## TiOCl (space group Pmmn)
vdW-DF2 results
lattice parameter a: 3.475 angstrom
b-axis lattice constant: 3.824 angstrom
c-axis length: 8.197 angstrom
measured: a = 3.786, c = 8.045 Å (orthorhombic undistorted, diffraction, on the paper's own axes)

## diaoyudaoite (NaAl₁₁O₁₇)
r2SCANh results
second-order elastic constant C33: 282 GPa
second-order elastic constant C44: 41.3 GPa
second-order elastic constant C66: 109 GPa
measured: C33 245 GPa (beta alumina, single crystal, inelastic neutron scattering), C44 50 GPa (beta alumina, single crystal, inelastic neutron scattering), C66 108 GPa (beta alumina, single crystal, optical interferometry)

## tetragonal Na3SbS4 (space group P-421c)
LAK results
average volume per atom: 23.6 Å³ per atom
measured: volume 23.39 Å³/atom (diffraction)

## NbS₂Cl₂ (space group C2/m)
DFT-r2SCAN results
average volume per atom: 23.1 Å³ per atom
measured: volume 21.75 Å³/atom (diffraction)

## Bi2O2Se (space group I4/mmm), on the r2SCAN structure
an optimally tuned hybrid with spin-orbit coupling results
calculated energy gap: 0.82 eV

## CsCu2I3 (space group Cmcm)
r2SCAN, corrected for spin-orbit coupling results
E_f: -0.73 eV/atom

## cubic perovskite BaSnO₃
PBE+D3 results
isotropic shear modulus: 93.3 GPa
aggregate Young's modulus: 230 GPa
ν (polycrystalline): 0.230
second-order elastic constant C11: 267 GPa
second-order elastic constant C12: 78.8 GPa
second-order elastic constant C13: 78.8 GPa
measured: shear modulus 99.9 GPa (cubic, ceramic, 298 K, about 95% dense), Young's modulus 244 GPa (powder, ultrasonic pulse-echo), Poisson's ratio 0.221 (polycrystal, 95% dense, ultrasonic pulse-echo)

## RbSn2Br5 (space group I4/mcm), on the r2SCAN+rVV10 structure
B3LYP results
calculated energy gap: 3.48 eV
measured: optical gap 3.2 eV (powder, optical spectroscopy)

## perovskite KCuF3 (space group I4/mcm)
r2SCAN-L results
remark: without LO-TO splitting
highest-frequency Γ mode without LO–TO splitting: 473 cm-1

## LaB6 (space group Pm-3m)
PBE0 results
lattice parameter a: 4.139 angstrom
measured: a = 4.15 Å (D2_1 (CaB6 type))

## zinc-blende BP (space group F-43m)
r2SCAN+D4 results
second-order elastic constant C33: 366 GPa
second-order elastic constant C44: 201 GPa
second-order elastic constant C66: 201 GPa
measured: C44 160 GPa (293 K)

## tephroite (Mn₂SiO₄)
PBE0 results
E_f: -2.41 eV/atom
measured: formation enthalpy -1730.5 kJ/mol (298 K)